First-principles data

Within PBEsol+DMFT, ferberite (iron tungstate) ((001) biaxial strain, ε = +1.5%) is found to have a largest lasting moment of a d shell in the paramagnet of 3.803 μB and a largest instantaneous moment of a d shell of 3.834 μB. Y2CuZn4Ga3 (P-4m2) (+2% biaxial strain in the (100) plane, other dimensions held) was studied in r²SCAN+SOC, where its calculated band gap equals 0.00 eV. the indium vanadium fluoride InVF6 (Fm-3m) was studied in AM05, where its calculated band gap equals 0.00 eV. wolframite-type magnesium tungstate (P2/c) ((001) biaxial strain, ε = +1%) was studied in BLYP, where its calculated smallest direct gap equals 3.409 eV. Experimentally, unstrained MgWO4 (wolframite, monoclinic, P2/c) has a band gap of 4.06 eV. V2CSb (P63/mmc) was studied in hybrid DFT (HSE06), where its density of states within about 0.2 eV of the Fermi level equals 0.593 states/eV per atom. Within CHGNet 0.3.0 (machine-learned potential), MnCu2TeO6 (R3) is found to have a volume of 11.3 Å³/atom. silver gallium sulfide (AgGaS2) (P3m1) (uniaxial [11-20] strain of +3%) was studied in DFT-LDA, where its volume equals 18.0 Å³/atom. Measurements on unstrained AgGaS2 (I-42d) find a volume of 21.30 Å³/atom (diffraction). AlBa2GeP (P21/m) was studied in rSCAN, where its hole mass (harmonic mean over directions) equals 0.246 m_e. V4CrMn intermetallic (P4/mmm) ((100) biaxial strain, ε = -1.2%) was studied in DFT (r2SCAN), where its density of states within about 0.2 eV of the Fermi level equals 0.814 states/eV per atom and its mean in-plane stress, positive in tension equals -5.209 GPa. SrB2S4 (R-3) (+3% biaxial strain in the (0001) plane) was studied in DFT (r2SCAN), where its hole mass (harmonic mean over directions) equals 1.745 m_e, its energy relative to the unstrained cell equals 11.82 meV/atom and its mean in-plane stress, positive in tension equals 2.653 GPa. Within MACE-MPA-0 (machine-learned potential), ordered Ge0.375Sn0.375Si0.25 (Cm) ((001) biaxial strain, ε = +0.5%) is found to have a volume of 26.6 Å³/atom. the bismuth titanium oxide BiTiO3 (R-3c) was studied in PET-OMat-S (machine-learned potential), where its volume equals 12.3 Å³/atom. the ruthenium iron oxide RuFeO3 (R3c) was studied in CHGNet 0.3.0 (machine-learned potential) (remark: doubtful: it relaxed to a cell whose proportions differ from the given one's by over 8%), where its shear modulus (Hill average) equals 27.59 GPa, its Young's modulus (Hill average) equals 77.98 GPa, its elastic constant C11 equals 203.0 GPa, its elastic constant C12 equals 143.2 GPa, its elastic constant C13 equals 133.4 GPa and its elastic constant C33 equals 152.0 GPa. Within hybrid DFT (HSE06), ordered Cd0.75Hg0.25Se (Amm2) is found to have a calculated band gap of 0.99 eV. YRu12B6 (R-3m) was studied in OFR2, where its density of states within about 0.4 eV of the Fermi level equals 0.725 states/eV per atom. the potassium iridium sulfide KIrS2 (R-3m) was studied in DFT (r2SCAN), where its elastic constant C13 equals 44.13 GPa, its elastic constant C33 equals 90.37 GPa, its elastic constant C44 equals 38.39 GPa, its Poisson's ratio (Hill average) equals 0.260, its longitudinal speed of sound in a polycrystal equals 4.744 km/s and its transverse speed of sound in a polycrystal equals 2.703 km/s.